compound; space group; system; method; remark; result; lab value
GaGeSbSe; P3m1, No. 156; -; LDA; "doubtful: it relaxed to a cell whose proportions differ from the given one's by over 8%; without LO-TO splitting"; top optical phonon 286 cm⁻¹; -
F₆HgNaRb₂; Fm3̄m, No. 225; -; GGA-PBEsol; -; "longitudinal speed of sound in a polycrystal 3.138 km/s; transverse speed of sound in a polycrystal 1.279 km/s; elastic Debye temperature 167.6 K"; -
BiFK₂O₃; I4mm, No. 107; -; HSE; -; calculated band gap 1.17 eV; -
Mn₂TaTi₄V₃; Amm2, No. 38; uniaxial strain ε = +1% along [100]; r²SCAN; -; volume 14.6 Å³ per atom; -
Hg₃MgS₄; P3m1, No. 156; [11̄00], [0001] shear strain component = +2.25%; r²SCAN; without LO-TO splitting; top optical phonon 347 cm⁻¹; -
Cd₂La; P6/mmm, No. 191; -; PET-OMat-S (machine-learned potential); -; volume 27.6 Å³ per atom; -
Al₆AuBa; P4/mmm, No. 123; -; SOGGA; -; density of states within about 0.2 eV of the Fermi level 0.257 states/eV per atom; -
MgHgZn2Te4; P3m1; -; BEEF-vdW; -; energy of formation -0.45 eV per atom; -
CGe₇; Pm, No. 6; -; GGA-PBEsol; -; bulk modulus 80 GPa; -
Fr4ClBr3; Pm-3m; -; optB88-vdW; -; mean electron mass 0.33 electron masses; -
Mg₂S₃SeZn₂; P3m1, No. 156; -; GGA-PBEsol; -; lowest optical phonon at the zone centre (negative if imaginary) 39.83 cm⁻¹; -
PbGe7; P-4m2; -; MACE-MPA-0 (machine-learned potential); -; "elastic constant C44 31.90 GPa; Poisson's ratio (Hill average) 0.296; longitudinal speed of sound in a polycrystal 4.012 km/s; transverse speed of sound in a polycrystal 2.158 km/s; elastic Debye temperature 244.1 K"; -
Ca₃GaIn₂; Cmmm, No. 65; -; PET-MAD-S 1.6 (machine-learned potential); without LO-TO splitting; top optical phonon 196 cm⁻¹; -
Ba3Fe2PbSe9; P-3m1; -; PBEsol+SOC; -; net moment 0.39 μB per atom; -
CoFe₂Ir₆; P3̄1m, No. 162; under biaxial strain of +4.5% in the (0001) plane; PBEsol+SOC; -; net moment 0.78 μB per atom; -
AgCaClSe; R3̄m, No. 166; under biaxial strain of +1.5% in the (0001) plane; r2SCAN+D3(BJ); -; lowest optical phonon at the zone centre (negative if imaginary) 48.63 cm⁻¹; -
Cu₉LiPd₂; P3̄m1, No. 164; -; HISS; -; calculated band gap 0.00 eV; -
Ga2AlPAs2; I-4m2; -0.8% biaxial strain in the (001) plane; GFN1-xTB (tight binding); -; volume 22.5 Å³ per atom; -
AsPdSb; Pmn2₁, No. 31; -; r²SCAN; without LO-TO splitting; top optical phonon 224 cm⁻¹; -
AsGaN₃Sb₃; P3m1, No. 156; -; r²SCAN; without LO-TO splitting; top optical phonon 587 cm⁻¹; -
SiTaZr; P4/nmm, No. 129; -; HSE; -; density of states within about 0.4 eV of the Fermi level 0.309 states/eV per atom; -
L12 FeNi₃; Pm3̄m, No. 221; uniaxial [110] strain of -3%, laterally clamped; PBEsol+SOC; -; "density of states within about 0.2 eV of the Fermi level 0.775 states/eV per atom; largest spin moment on one atom 2.819 μB; largest orbital moment on one atom, in size 0.054 μB"; unstrained FeNi3 (Pm-3m): ordered moment = 2.97 μB (for Fe, neutron diffraction)
Ag2N2C2SO; Pm; -; LDA; -; bulk modulus 20 GPa; -
NbVFe; Imma; -1.2% biaxial strain in the (010) plane; GGA-PBEsol; -; "density of states within about 0.2 eV of the Fermi level 1.232 states/eV per atom; energy relative to the unstrained cell 4.953 meV/atom; mean in-plane stress, positive in tension -5.105 GPa"; -